CdHgSeTe (No. 25), biaxial ε_∥ = -4.5%, (010) plane by GGA-PBEsol → elastic strain energy 27.50 meV atom⁻¹, mean in-plane stress σ_∥ (positive = tensile) -3.038 GPa
AsBeK4P (No. 160), +2.25% [1-100]/[0001] shear strain by GGA-PBE → elastic strain energy 0.226 meV atom⁻¹, shear stress τ 0.097 GPa
Cd4HgTe6Zn (No. 6), +2.25% [010] uniaxial strain, lateral dimensions fixed by r2SCAN meta-GGA → effective mass of electrons 0.07 m_0
Mo2NbY (No. 10) by GGA-PBE → density of electronic states g(E) within roughly 0.2 eV on either side of the Fermi level 1.039 states/eV per atom
IrSi8Ti7 (No. 6) by GGA-PBEsol → atomic volume 14.3 Å³/atom
CSiTaV (No. 160) by r2SCAN meta-GGA → density of electronic states g(E) within roughly 0.2 eV on either side of the Fermi level 0.877 states/eV per atom, mean Fermi speed 3.551 10⁵ m/s
ordered Sn0.75Ge0.25O2 (No. 47), +0.75% [001]/[010] shear strain by mBJ → effective mass of electrons 0.24 m_0
Sc3In2N5 (I4/mmm), -3% biaxial strain in the (001) plane by GGA-PBE → elastic strain energy 26.62 meV atom⁻¹, mean in-plane stress σ_∥ (positive = tensile) -12.46 GPa
half-Heusler LiMgP (No. 216), -0.5% [110] uniaxial strain by r2SCAN meta-GGA → elastic strain energy 0.159 meV atom⁻¹, axial stress under uniaxial loading (tensile positive) -0.563 GPa
RuCoNi2Si8 (P2/m), +2.4% biaxial strain in the (001) plane, other dimensions held by PET-OMat-S (machine-learned potential) → elastic strain energy 16.39 meV atom⁻¹, mean in-plane stress σ_∥ (positive = tensile) 7.369 GPa
wurtzite AlN (P63mc), +0.75% uniaxial strain along [11-20] by GGA-PBEsol (remark: without LO-TO splitting) → highest-frequency Γ mode without LO–TO splitting 713 cm-1; vs experiment: AlN (F-43m): highest zone-centre phonon = 646 cm⁻¹ (film, infrared spectroscopic ellipsometry)
NbO4Y (No. 13) by HSE06@PBE → theoretical lowest direct band-gap energy E_dir 5.741 eV; vs experiment: NbO4Y (monoclinic fergusonite, C2/c): band gap = 4.55 eV (powder, UV-vis diffuse reflectance)
S2Se2TaW (No. 187) by optB88-vdW → density of electronic states g(E) within roughly 0.2 eV on either side of the Fermi level 0.448 states/eV per atom
InN3ScY (No. 156) by GGA-PBEsol → ε(0) 45.4
SSeTe2Zn4 (No. 25) by Stillinger-Weber (force field) → K_0 81 GPa
ordered W0.5Mo0.5 (No. 67), +3% biaxial strain parallel to (100), zero out-of-plane strain by GGA-PBEsol (remark: doubtful) → elastic strain energy 55.70 meV atom⁻¹